{"formula": "BeCd3Te4", "sg": "P-43m", "xc": "Boltzmann equation in r2SCAN", "Wigner coherence term as a fraction of the total lattice thermal conductivity at 300 K (r2SCAN, Boltzmann transport) [%]": 1.99, "κ_ph anisotropy ratio (max/min, 300 K, r2SCAN-BTE)": 1.00, "r2SCAN BTE phonon thermal conductivity κ_ph in the direction of poorest heat conduction at 300 K [W m-1 K-1]": 4.71, "average phonon broadening relative to mode frequency at 300 K from the BTE with the r2SCAN functional [%]": 1.20, "average κ_L (r2SCAN, 300 K) [W m-1 K-1]": 4.71}
{"formula": "Al2Cu3Ti", "sg": "P63/mmc", "xc": "DFT (r2SCAN)", "bulk modulus B [GPa]": 139}
{"formula": "AlCrO3", "sg": "C2/c", "xc": "r2SCAN+U", "remark": "without scattering by spins", "κ_ph,a (300 K, r2SCAN+U BTE) [W m-1 K-1]": 30.54, "b-axis lattice thermal conductivity κ_l at T = 300 K from Boltzmann transport theory at the r²SCAN+U level [W m-1 K-1]": 30.08, "κ_ph ∥ c (300 K, BTE, r2SCAN with Hubbard U) [W m-1 K-1]": 34.70, "maximum directional κ_L at 300 K from the r2SCAN+U phonon Boltzmann transport equation [W m-1 K-1]": 35.15, "κ_l,avg (300 K, isotopically pure, BTE, r²SCAN+U) [W m-1 K-1]": 31.12}
{"formula": "Ta4Ba5O15", "sg": "P-3m1", "xc": "G0W0 with spin-orbit coupling", "calculated band gap [eV]": 4.98, "experiment": "band gap = 3.98 eV (powder, UV-vis diffuse reflectance)"}
{"formula": "pyroxene MnCaGe2O6", "xc": "r2SCAN+U", "remark": "without LO-TO splitting", "top zone-centre optical mode [cm^-1]": 836}
{"formula": "AlGa2N3", "sg": "Imm2", "xc": "DFT (r2SCAN)", "κ_lat along the a axis at 300 K from the phonon Boltzmann equation in r2SCAN [W m-1 K-1]": 149.86, "κ_L along b at 300 K (r2SCAN, phonon BTE) [W m-1 K-1]": 114.26, "lattice thermal conductivity κ_L in the c direction at 300 K from the phonon BTE with the r2SCAN functional [W m-1 K-1]": 116.96, "mean free path above which phonons carry half of the heat at 300 K (Boltzmann transport, r²SCAN) [nm]": 376.7, "Tr(κ_L)/3 of the isotopically pure material at 300 K (BTE, r2SCAN functional) [W m-1 K-1]": 137.05, "fractional four-phonon contribution to the inverse lifetime of heat-carrying phonons at 300 K from Boltzmann transport theory at the r2SCAN level [%]": 2.0}
{"formula": "ordered BeTe0.5Se0.5", "sg": "I-42d", "xc": "G0W0 from r2SCAN, with spin-orbit coupling where it matters, at 300 K", "G0W0 hole density-of-states effective mass [mₑ]": 0.54}
{"formula": "AlZnTa", "sg": "Amm2", "xc": "DFT (r2SCAN)", "bulk modulus B [GPa]": 168}
{"formula": "Sr2SnS4", "sg": "Pnma", "xc": "hybrid DFT (HSE06)", "formation energy [eV/atom]": -1.57}
{"formula": "mullite-type Al5O9B", "xc": "DD-RSH-CAM", "calculated band gap [eV]": 9.43}
{"formula": "Cu3PdLa2", "sg": "Fmmm", "xc": "DFT (r2SCAN)", "magnetization M [μB/atom]": 0.00}
{"formula": "Mg3WN4", "sg": "Pmn21", "xc": "strained cells' levels (r2SCAN, without spin-orbit coupling)", "deformation potential E_def of the valence band [eV]": 3.3}